Calculated properties

ordered MoSe1.5Te0.5 (P3m1, #156) (P3m1 order with 24% unlike pairs) was studied in HSE06, where its calculated band gap equals 1.02 eV. When MoSe1.5Te0.5 (alloy, P63/mmc) is measured, the optical gap is 1.42 eV (1 layer, photoluminescence peak).